Simulation summary

With HSE06, we obtain for Pt2AuIn (P4/mmm) a cell volume per atom of 16.7 Å³/atom.
In experiments on Ir (Fm-3m), the volume is 14.15 Å³/atom (diffraction). Calculations on hcp Ir with PET-OMAD-S (machine-learned potential) yield a cell volume per atom of 14.0 Å³/atom.
Calculations on rhombohedral Co₃NiGeSi₃ (R3) with PET-OMat-S (machine-learned potential) yield a cell volume per atom of 11.4 Å³/atom.
Experiment gives PtV (P4/mmm) a volume of 14.08 Å³/atom (diffraction). With LAK, we obtain for tetragonal PtV (P4/mmm) a cell volume per atom of 14.4 Å³/atom.
Calculations on monoclinic Rb₄HCl₂Br (P2/m) (uniaxial strain ∥ [100]: +0.5%) with HSE06 yield a cell volume per atom of 36.8 Å³/atom.
Calculations on rhombohedral MnTi₃Ta₂ (R3̄m) with HSEsol yield a cell volume per atom of 15.5 Å³/atom.
With vdW-DF3-opt2, we obtain for hexagonal Al₂Hf (P6/mmm) a cell volume per atom of 17.4 Å³/atom.
With PBEsol, we obtain for monoclinic Ir₂ZrSc (C2/m) a cell volume per atom of 16.8 Å³/atom.